Simulation summary

Formula & Symmetry & System & Functional & Calculated smallest valence-to-conduction band gap at the same k-point [eV] & observed \\
\hline
PbSbAsO₆ & No. 149 & (0001) biaxial strain, ε = -2.4% & HSE06 & 4.048 & - \\
Mo₃S₄Se₂ & - & two-dimensional structure, in-plane strain: +0.5%, biaxial & LDA & 1.729 & - \\
Mg₃H₄O₅ & No. 164 & uniaxial [11̄00] strain of +2% & PBE0@PBE & 6.669 & - \\
willemite-II trisilicon tetranitride & - & pressurized to 15 GPa & HSE06@PBE & 5.933 & Si3N4 (γ, spinel, Fd-3m) at ambient pressure: band gap 5.05 eV (direct) \\
2H delafossite YCuO₂ & - & pressurized to 12 GPa & HSE06 & 4.272 & - \\
CdZn4Se5 & I-4m2 & -0.8% uniaxial strain along [110] & PBE+D3 & 0.919 & Cd0.2Zn0.8Se (alloy, zincblende, F-43m): band gap 2.37 eV (film, 300 K, spectroscopic ellipsometry) \\
Au₂WS₄ & No. 111 & uniaxial [110] strain of +1.5% & LDA & 0.910 & - \\
WMo3Se8 & P-6m2 & +1.5% biaxial strain in the (0001) plane & PBE0@PBE & 2.450 & - \\